Calculated properties

## Ba₄HfGe₃O₁₂ [#123]
r2SCAN results
ε(0): 54.0

## NaAg₂InCl₆ [#146]
r2SCAN results
ε(0): 8.3

## BaHOBr [#156]
r²SCAN+D4 results
ε(0): 9.1

## ordered Mg₀.₇₅Cd₀.₂₅Te₀.₅S₀.₅ [#35]
LDA results
ε(0): 8.3

## LaLuCu₂O₂Te₂ [#99]
PBEsol+U results
ε(0): 20.2

## Rb2Mg2AsSb [P4mm]
PBEsol results
remark: doubtful
ε(0): 12.5

## RbLiCdO2 [C2/m], +2% biaxial strain in the (001) plane
PBEsol results
ε(0): 10.0

## SrCd₃In₆O₁₂Te [#160]
r2SCAN results
remark: doubtful
ε(0): 8.9

## CsKHgTe [F-43m]
PBEsol results
ε(0): 15.1

## CaGe₄O₉ [#5]
r2SCAN results
ε(0): 11.7

## K2ScTlI6 [R3]
r2SCAN results
ε(0): 9.5

## BaCaBiPO6 [R3]
PBEsol results
ε(0): 40.0

## BeMgCd₂Te₄ [#111], ε_biax = +0.8% in the (001) plane
PBEsol results
ε(0): 10.3

## ordered Mg₀.₅Cd₀.₅PtO₃ [#146], constrained to the MgZnPt₂O₆ lattice
r2SCAN results
ε(0): 12.4

## ordered CsCuClI₀.₅Br₀.₅ [#38]
r2SCAN results
ε(0): 6.5

## FrCs₂I₃Cl₆ [#12]
r2SCAN results
ε(0): 7.6

## K₂PbSnSb₂ [#156]
PBEsol results
remark: doubtful
ε(0): 16.1

## ilmenite-type MgGeO3 [R-3], -1% uniaxial strain along [0001]
r²SCAN+D3(BJ) results
ε(0): 9.9
expt.: unstrained MgGeO3 (Pbca): static permittivity = 6.8 (polycrystal, microwave dielectric measurement)

## baddeleyite-type TiO2 [P21/c], +4.5% shear strain between [100] and [010]
r2SCAN results
ε(0): 26.5
expt.: unstrained TiO2 (phase not stated): static permittivity = 100 (typical value)

## Sr4AsBiO [I4mm], on the lattice of Sr4SbBiO
r2SCAN results
ε(0): 22.0

## BaCdO2 [R-3m]
PBEsol results
ε(0): 26.5

## ZnGeO₃ [#38], +2.4% [010] uniaxial strain, lateral dimensions fixed
PBEsol results
ε(0): 7.3

## SrPdH6 [R-3m], on the lattice of SrNiH6
r2SCAN results
ε(0): 11.4

## Na₂In₂OSe₃ [#5], constrained to the Na₂Ga₂OSe₃ lattice
r2SCAN results
ε(0): 8.6